tetragonal ZrVSi (zirconium vanadium silicide) in #129 | PET-OMAD-S (machine-learned potential) | cell volume per atom: 15.9 Å3/atom [measured: volume = 16.41 Å³/atom (diffraction)]
hexagonal WMoS4 (tungsten molybdenum sulfide) in #187 | rev-vdW-DF2 | cell volume per atom: 17.9 Å3/atom
orthorhombic HfTi3O8 (hafnium titanium oxide) in #21, -3% (001) biaxial strain | GFN1-xTB (tight binding) | cell volume per atom: 10.4 Å3/atom
rhombohedral Ga1 Sb1 Se3 in #160, P = 8 GPa | optB88-vdW | cell volume per atom: 21.8 Å3/atom
cubic Co-Pt-Ni compound CoPtNi6 in #225 | PET-OMat-S (machine-learned potential) | cell volume per atom: 11.5 Å3/atom
monoclinic Pb2 S3 Se3 Sn4 in #6, under uniaxial strain of -0.5% in the [001] direction | GGA-PBE | cell volume per atom: 27.2 Å3/atom
trigonal Ga2AlN3 (gallium aluminum nitride) in #156 | GGA-PBEsol | cell volume per atom: 11.1 Å3/atom
wurtzite GaAs in P63mc, -1% biaxial strain in the (10-10) plane | GFN1-xTB (tight binding) | cell volume per atom: 23.7 Å3/atom [measured: unstrained GaAs (F-43m): volume = 22.59 Å³/atom (diffraction)]
tetragonal Ge1 O2 Sn1 in #129, +0.75% (001) biaxial strain | rVV10 | cell volume per atom: 17.0 Å3/atom
Li4Cd2CS2 in P4/mmm | GGA-PBE | cell volume per atom: 15.9 Å3/atom
orthorhombic Ca2ZrTiO6 (calcium zirconium titanium oxide) in #25 | rigid-ion Morse (force field) (remark: doubtful: it relaxed to a cell whose proportions differ from the given one's by over 8%) | cell volume per atom: 12.9 Å3/atom
orthorhombic Mn-Co-Sn compound Mn3Co3Sn2 in #38, -2% (001) biaxial strain | r²SCAN (remark: doubtful) | cell volume per atom: 14.6 Å3/atom